{"formula": "Cr2Ti2CN3", "sg": "R-3m, #166", "xc": "MACE-MPA-0 (machine-learned potential)", "bulk modulus B_0 [GPa]": 251}
{"formula": "hexagonal cesium cadmium bromide", "case": "Zn incorporated on the Cd sublattice (Zn_Cd), 1/12 substitution", "xc": "DSH", "calculated largest energy gap near the Fermi level [eV]": 5.848, "calculated energy gap between occupied and unoccupied states [eV]": 5.848, "measured": "undoped CsCdBr3 (P63/mmc): optical gap 4.1 eV (experimental value quoted from earlier work)"}